Calculated properties

crystal, symmetry, theory, volume per atom [Å³ per atom], expt.
Rb2GeBr2I2, I4/mmm, PET-OMat-S+D3(BJ) (machine-learned potential), 39.1, -
TaMnNiRh5, Pmmm, PBEsol, 13.4, -
ordered ZrI2.5Br0.5, Amm2, r2SCAN+D3(BJ), 37.7, -
Ca3YPd4, P4/mmm, PBEsol, 20.9, -
Sc3Pd2Al3Ga, P-6, SevenNet-0 (machine-learned potential), 18.0, -
ZrMo4, I4/m, r2SCAN, 16.7, -
TiNb2Cu12, I4/m, PET-OMat-S (machine-learned potential), 13.0, -
RbSe, P-62m, r2SCAN, 39.4, -
BaZn2Al2Ga3, Cm, PET-MAD-S 1.6 (machine-learned potential), 20.0, -
Mn3CrPt12, Im-3m, r2SCAN, 14.9, -
NbS2H, R3m, rev-vdW-DF2, 14.9, -
Bi8TeSe3S2, Pm, GFN1-xTB (tight binding), 27.2, -
magnesium titanium trioxide (MgTiO3), P-1, SevenNet-l3i5 (machine-learned potential), 14.7, MgTiO3 (R-3): volume 10.25 Å³/atom (diffraction)
PuNiC2, Amm2, rVV10, 12.9, -
ordered Hg0.2Zn0.8S0.8Te0.2, Cm, PBEsol, 21.9, -
Hf4PtCu, P2/m, PBEsol, 18.5, -